DFT results

1. 3R-molybdenum(IV) telluride, nanosheet, layer count 1: LDA computed energy gap 1.11 eV; vs observed: MoTe2 (phase not stated): optical gap = 1.1 eV (monolayer, approximate optical transition energy)
2. (110)-oriented Co1 In1 surface [Pm$\bar{3}$m], 13.0 Å thin film: PBEsol computed energy gap 0.00 eV
3. Ag1 Ba6 Bi1 N2 [P$\bar{6}$m2]: HSE06 computed energy gap 0.00 eV
4. Al4 As3 P1 [P$\bar{4}$3m]: LDA computed energy gap 1.28 eV
5. bismuth telluride iodide [P6$_3$mc], nanosheet, layer count 2: PBE0@PBE computed energy gap 2.29 eV; vs observed: BiTeI (trigonal layered ambient-pressure phase, P3m1): band gap = 0.38 eV
6. InAl2PAs2 [Cm], (010) surface, 8.1 Å film: HSE06@PBE computed energy gap 1.93 eV
7. Br3 Ca4 I1 Si1 [P$\bar{4}$3m]: HSE06 computed energy gap 1.08 eV
8. bismuth selenide iodide [Pnma]: GW (G₀W₀@PBE) computed energy gap 2.33 eV; vs observed: band gap = 1.32 eV (SbSI type)
9. Ag3 Au1 [P6$_3$/mmc]: PBE computed energy gap 0.00 eV
10. dicalcium nitride hydride [P$\bar{3}$m1]: HSE06@PBE computed energy gap 2.82 eV
11. Al2 In1 O6 Sc1 [Imm2]: vdW-DF computed energy gap 2.16 eV
12. AgAl [P-6m2], (11-20) surface, 7.4 Å film: LDA computed energy gap 0.00 eV
13. orthorhombic SiP [Cmc21], sheet, 1 layer: HSE06 computed energy gap 2.65 eV; vs observed: bulk SiP (Cmc21): band gap = 1.71 eV
14. zinc metasilicate [R32]: revPBE+D3 computed energy gap 3.26 eV
15. (010)-oriented Al2 Mg1 surface [Cmmm], 18.9 Å thin film: LDA computed energy gap 0.00 eV
16. Ge [Ia-3], (110) surface, 4.9 Å film, hydrogen-capped: LDA computed energy gap 1.40 eV
17. H4 K2 Na2 S3 Se1 [Cm]: PBE0+D3(BJ) computed energy gap 4.63 eV
18. TaNbP2 [Cm]: r²SCANh computed energy gap 0.00 eV
19. gray tin (elemental tin), (001) surface, slab thickness 5.0 Å, H-passivated: revPBE computed energy gap 1.56 eV; vs observed: bulk Sn (α, Fd-3m): band gap = 0.0 eV (300 K)
20. Cd1 Mg3 O4 [P$\bar{4}$3m]: r²SCAN0 computed energy gap 4.67 eV
21. As1 P1 Ta1, (100)-oriented slab, ~12 Å thick, indexed on the ordered crystal's axes, outermost As replaced by Si: r2SCAN computed energy gap 0.00 eV
22. HfSiO4 [I-4m2], (100) surface, 5.6 Å film: HSE06@PBE computed energy gap 4.96 eV; vs observed: bulk HfSiO4 (amorphous): band gap = 6.0 eV
23. (001)-oriented rubidium fluorosulfite surface [P2$_1$/m], 13.6 Å thin film: PBE0@PBE computed energy gap 6.46 eV
24. (11$\bar{2}$0)-oriented Al1 N2 Nb1 surface [R$\bar{3}$m], 5.8 Å thin film: LDA computed energy gap 0.00 eV
25. Cr2 S2 Te4 V1, nanosheet: PBEsol computed energy gap 0.00 eV
26. (100)-oriented Cd1 Hg1 S2 surface [Pmn2$_1$], 12.7 Å thin film: revTPSS computed energy gap 1.25 eV
27. GdScSi2 [Amm2]: PBE computed energy gap 0.00 eV
28. BN [P-6m2], sheet, 4 layers: PBE0 computed energy gap 6.39 eV; vs observed: BN (P-6m2): optical gap = 5.83 eV (film, 1 layer, UV-vis absorption)
29. orthorhombic Sb2Se3 [Pnma], sheet, 1 layer: r²SCAN+D3(BJ) computed energy gap 1.14 eV; vs observed: bulk Sb2Se3 (orthorhombic, Pnma): band gap = 1.2 eV (0 K, approximate)
30. Cd2 S3 Se1 Zn2 [Cm]: PW91 computed energy gap 1.14 eV
31. Ca2PbO4 [Pbam], (010) surface, 14.6 Å film: HSE06@PBE computed energy gap 2.81 eV; vs observed: bulk Ca2PbO4 (orthorhombic, Pbam): band gap = 2.94 eV (powder)
32. Cr1 N6 Ti4 W1 [C2/m]: PBEsol computed energy gap 0.00 eV